{"formula": "SnSSe", "case": "neutral V_S center in a sheet, 36-atom host supercell, chemical potentials taken from the elemental phases", "xc": "DFT-r2SCAN", "remark": "doubtful: it includes the strain energy of another functional's geometry", "ΔE_f [eV]": 1.7}
{"formula": "InAl2PAs2", "sg": "Cm", "case": "neutral In_P center, calculated in a cell of 30 atoms", "xc": "DFT (LDA)", "calculated largest eigenvalue gap in the neighborhood of the Fermi level [eV]": 0.461, "calculated electronic gap between occupied and empty levels [eV]": 0.000}
{"formula": "CeAsS(100) surface", "sg": "P4/nmm", "case": "thickness t = 3.9 Å", "xc": "DFT-PBE", "near-E_F spin polarization [%]": 95.33, "maximum site-projected spin moment [μB]": 0.655}
{"formula": "lanthanum monosulfide", "sg": "Immm", "xc": "SevenNet-l3i5 (machine-learned potential)", "volume per atom [Å³/atom]": 25, "lab value": "LaS (Fm-3m): volume 24.24 Å³/atom (diffraction)"}
{"formula": "SnGeSi2O8", "sg": "Immm", "case": "Ta_Sn center, 1 out of 4", "xc": "TPSS", "calculated largest eigenvalue gap in the neighborhood of the Fermi level [eV]": 2.318, "calculated electronic gap between occupied and empty levels [eV]": 0.000}
{"formula": "antimony(III) telluride", "sg": "R-3m", "case": "nanosheet, 3 layers thick", "xc": "DFT (LDA)", "ionization potential [eV]": 4.9}
{"formula": "layered hexagonal AlN", "sg": "P63/mmc", "case": "(10-10) surface, 14.3 Å film", "xc": "PBE+D3", "remark": "doubtful: it includes the strain energy of another functional's geometry", "surface energy per unit area [J m⁻²]": 2.2}
{"formula": "Sn2Si3C4Ge", "sg": "P3m1", "case": "(11-20) surface, 5.2 Å film", "xc": "DFT-r2SCAN", "work function [eV]": 4.8}
{"formula": "tetragonal hafnia(100) surface", "case": "thickness t = 9.0 Å", "xc": "revTPSS", "ionization potential [eV]": 5.0}
{"formula": "yttrium oxyselenide(11-20) surface", "sg": "P-3m1", "case": "thickness t = 5.8 Å", "xc": "DFT-PBE", "mean nearest-neighbour (NN) spacing [Å]": 2.345, "vertical distance between the film's topmost and bottommost nuclei [Å]": 4.321, "shortest interatomic distance [Å]": 2.157}
{"formula": "palladium platinum sulfide PdPtS2", "sg": "Pmm2", "xc": "PET-OMAD-S (machine-learned potential)", "remark": "without LO-TO splitting", "maximum zone-center phonon frequency (no LO-TO splitting) [cm^-1]": 443}
{"formula": "Mg-Ag-Au-Zn compound Mg5AgAuZn5", "sg": "Pm", "xc": "PET-OMAD-S (machine-learned potential)", "bulk modulus [GPa]": 56}
{"formula": "MgCd2ZnS4", "sg": "I-4", "xc": "PET-OMat-S (machine-learned potential)", "c44 [GPa]": 30.09, "ω_max(Γ) of the simulation cell [cm^-1]": 337.0, "ν_VRH": 0.332, "longitudinal wave speed c_L in a polycrystal [km/s]": 4.703, "shear sound speed (polycrystalline) [km/s]": 2.361, "elastic Debye temperature θ_D [K]": 274.1}
{"formula": "Co-Pt-Cu compound Co3Pt2Cu3", "sg": "P-4m2", "case": "Ag_Pt center (next to 8 Co and 4 Cu), doped with 12.5% silver", "xc": "optB88-vdW", "DOS within ~0.4 eV of E_F [states/eV per atom]": 1.006, "near-E_F spin polarization [%]": -63.26, "total spin magnetic moment of the cell [μB]": 22.52, "maximum site-projected spin moment [μB]": 1.679}
{"formula": "Ti-Al compound TiAl2", "case": "(001) surface slab, roughly 12 angstroms thick", "xc": "DFT-PBE", "work function [eV]": 4.4}
{"formula": "scandium copper telluride ScCuTe2", "sg": "P3m1", "xc": "DFT-r2SCAN", "formation enthalpy [eV atom⁻¹]": -0.9}